DFT results

Task: estimate the PET-MAD-S 1.6 (machine-learned potential) result for InS (I4/mcm, tetragonal) (-2.25% uniaxial strain along [110]).
Answer: volume 25.3 Å³ per atom
In experiments on unstrained InS (Pnnm), the volume is 23.29 Å³/atom (diffraction).

Task: estimate the SevenNet-0 (machine-learned potential) result for Ce3Tl (Pm-3m, cubic) (+1% biaxial strain in the (001) plane).
Answer: E_strain 0.918 meV per atom and mean biaxial stress (tension positive) 0.499 GPa

Q: What does mBJ give for Y2Sc2AlInN6 (P2/m, monoclinic) (-4.5% biaxial strain in the (001) plane, other dimensions held)?
A: The calculated Eg^dir is 1.653 eV.

Q: What does SCAN give for CaNi2As2 (I4/mmm, tetragonal) (on the lattice of EuNi2As2)?
A: The average DOS within approximately ±0.2 eV of the Fermi level is 0.468 states/eV per atom.

Task: estimate the PET-OMat-S (machine-learned potential) result for PdCo (P-3m1, trigonal).
Answer: volume 13.3 Å³ per atom

Task: estimate the GGA-PBEsol result for inverse perovskite La3InN (-3% biaxial strain in the (001) plane).
Answer: volume 24.8 Å³ per atom
Experiment gives unstrained La3InN (Pm-3m) a volume of 26.96 Å³/atom (diffraction).

Task: estimate the MACE-MPA-0 (machine-learned potential) result for Cu5Zn (P-3m1) (-2.4% biaxial strain in the (11-20) plane).
Answer: volume 12.1 Å³ per atom

Q: What does MACE-MPA-0 (machine-learned potential) give for ordered CuIn0.5Al1.5 (Fmm2, orthorhombic)?
A: The volume is 16.2 Å³ per atom.